{"compound": "Na2ScPS4", "space_group": "P2/m", "method": "r2SCAN+D3(BJ)-ATM", "remark": "without LO-TO splitting", "maximum zone-center phonon frequency (no LO-TO splitting) [cm⁻¹]": 371}
{"compound": "Au2HfCl2Br4", "space_group": "C2/m", "system": "on the lattice of Tl2HfCl2Br4", "method": "PBEsol", "remark": "without LO-TO splitting", "maximum zone-center phonon frequency (no LO-TO splitting) [cm⁻¹]": 264}
{"compound": "Pt4AgTiCu4", "space_group": "Pmmm", "system": "(100) plane strained biaxially by -1.5%", "method": "r2SCAN", "remark": "without LO-TO splitting", "maximum zone-center phonon frequency (no LO-TO splitting) [cm⁻¹]": 265}
{"compound": "BaLa2Ir", "space_group": "R3m", "method": "PBEsol", "remark": "without LO-TO splitting", "maximum zone-center phonon frequency (no LO-TO splitting) [cm⁻¹]": 137}
{"compound": "In2P2S2Te5Se", "space_group": "P1", "system": "+0.5% uniaxial strain along [010]", "method": "PBEsol", "remark": "without LO-TO splitting", "maximum zone-center phonon frequency (no LO-TO splitting) [cm⁻¹]": 505}
{"compound": "RbIF2", "space_group": "P6_3/mmc", "system": "fixed CsIF2 cell", "method": "vdW-DF3-opt1", "remark": "without LO-TO splitting", "maximum zone-center phonon frequency (no LO-TO splitting) [cm⁻¹]": 450}
{"compound": "HfO2", "space_group": "Pbca", "expt.": "HfO2 (P21/c): highest zone-centre phonon 773 cm⁻¹ (Raman scattering)", "method": "PBEsol", "remark": "without LO-TO splitting", "maximum zone-center phonon frequency (no LO-TO splitting) [cm⁻¹]": 784}
{"compound": "Cu5Pd", "space_group": "R32", "method": "EAM (force field)", "remark": "without LO-TO splitting", "maximum zone-center phonon frequency (no LO-TO splitting) [cm⁻¹]": 247}
{"compound": "PdAu5", "space_group": "Cmmm", "method": "PBEsol", "remark": "without LO-TO splitting", "maximum zone-center phonon frequency (no LO-TO splitting) [cm⁻¹]": 169}
{"compound": "WO3", "space_group": "Pbcm", "system": "+0.75% uniaxial strain along [100]", "method": "PBEsol", "remark": "without LO-TO splitting", "maximum zone-center phonon frequency (no LO-TO splitting) [cm⁻¹]": 1039}
{"compound": "Sc2N", "space_group": "I41/amd", "method": "r2SCAN", "remark": "without LO-TO splitting", "maximum zone-center phonon frequency (no LO-TO splitting) [cm⁻¹]": 471}
{"compound": "TaNi6In", "space_group": "P-6m2", "method": "PET-OMat-S (machine-learned potential)", "remark": "without LO-TO splitting", "maximum zone-center phonon frequency (no LO-TO splitting) [cm⁻¹]": 269}